Computed values

Formula	Space group	Theory	Volume [Å³ per atom]	lab value
LiCuSn	P63/mmc	PBE	17.2	-
Na4CaBi2	R-3m	r²SCAN+rVV10	29.6	-
SrAlSnTaO6	R3m	r²SCAN+rVV10	11.9	-
Zr2CuZn	Fm-3m	r²SCAN	17.9	-
GaAsO4	C2221	r²SCAN	14.8	GaAsO4 (P3121): volume 13.63 Å³/atom (293 K, diffraction)
Th2GeN2Te2	R-3m	r²SCAN+rVV10	23.1	-
Pb3Zr2TiO9	P3m1	HSE06	13.8	-
Ca2P2O7	C2/m	HSE06	13.1	Ca2P2O7 (P41): volume 12.27 Å³/atom (diffraction)
BaHg2Sn2	I4/mmm	PBEsol	29.0	-
Li3GaAl2O6	C2/m	r²SCAN	8.3	-
K2Cd3Br8	R-3m	r²SCAN+rVV10	32.8	-
MgGa(CN2)N	P3m1	r²SCAN	11.1	-